DFT results

We ran PBEsol on SrCaGaTaO6 (space group I-4) (+1.2% equibiaxial strain in (001)) (remark: doubtful) and found that its hole mass (harmonic mean over directions) is 1.958 m_e.
When HfTe5 (space group Cmcm) (+2% equibiaxial strain in (010)) is calculated with PBE+D3(BJ), the lattice constant a is 4.035 Å, the lattice constant b is 14.18 Å, the lattice constant c is 13.76 Å, the density is 6.891 g/cm³, the mean distance to the nearest neighbour is 2.894 Å and the shortest distance from Te to its first shell of neighbours is 2.779 Å. As measured, HfTe5 (Cmcm) has a = 3.971, b = 14.499, c = 13.729 Å (295 K, powder diffraction, on the paper's own axes). As measured, unstrained HfTe5 (Cmcm) has a density of 6.858 g/cm³ (X-ray lattice constants).
When CdZn2SnSe2Te2 (space group Cmm2) is calculated with SevenNet-0+D3(BJ) (machine-learned potential) (remark: doubtful: it relaxed to a cell whose proportions differ from the given one's by over 8%), the volume is 29.4 Å³ per atom.
When CdHgSe2 (space group P-4m2) is calculated with PBE+D3(BJ), the volume is 29.2 Å³ per atom.
We ran GW (G0W0 from PBE) on rhombohedral BaTiO3 and found that its calculated band gap is 4.25 eV. In the lab, BaTiO3 (P4mm) shows a band gap of 3.4 eV.
We ran r²SCAN on LaIrGe (space group I41md) (-1.6% uniaxial strain along [001]) and found that its lattice constant a is 4.410 Å, its lattice constant c is 13.98 Å, its density is 9.864 g/cm³, its mean distance to the nearest neighbour is 2.653 Å, its shortest distance from Ir to its first shell of neighbours is 2.442 Å and its longest distance from Ir to its first shell of neighbours is 2.445 Å.
We ran PBE on rock-salt LaP (space group Fm-3m) and found that its density is 5.098 g/cm³, its mean distance to the nearest neighbour is 3.025 Å, its lattice constant a is 6.049 Å and its mean distance from the P site to its 6 nearest neighbours is 3.025 Å. As measured, it has a density of 5.22 g/cm³ and a = 6.025 Å (NaCl type).
We ran PBE on PtNiGeSi (space group Pmn21) and found that its density of states at the Fermi level is 0.337 states/eV per atom.